DFT results

Rb3Ag3As2 (space group R-3m)
functional: DFT (PBEsol)
mean electron effective mass: 0.30 m_e

16H polytype of CdI2 (space group P6_3mc)
functional: HSE12s
calculated smallest direct gap: 3.463 eV
experimental value: CdI2 (4-layer polytype, P-3m1): smallest direct gap 3.6 eV (film, 150 nm, 295 K, optical absorption)

InGa2AlS6 (space group C2/c), (001) surface, 12.4 Å film
functional: SevenNet-l3i5+D3(BJ) (machine-learned potential)
surface energy: 0.64 J/m2

ordered Mo0.75W0.25Pt (space group Fmm2)
functional: AM05
density of states within about 0.4 eV of the Fermi level: 0.683 states/eV per atom

eta-carbide-type Ti4Cu2O, hafnium replacing titanium (6-fold site), 1 in 16
functional: DFT (PBEsol)
substitution energy: 0.36 eV

InGeTe (space group R-3m), two-dimensional structure, 2 layers
functional: HSE12
ionization energy: 5.30 eV

Au4Ag4GaSn (space group C2)
functional: HSEsol
volume: 17.3 Å³/atom

Sr8ZnBi5 (space group I-4), neutral zinc-on-bismuth antisite defect (site 1 of 2), 28-atom cell
functional: HSE06 hybrid DFT
density of states within about 0.4 eV of the Fermi level: 0.513 states/eV per atom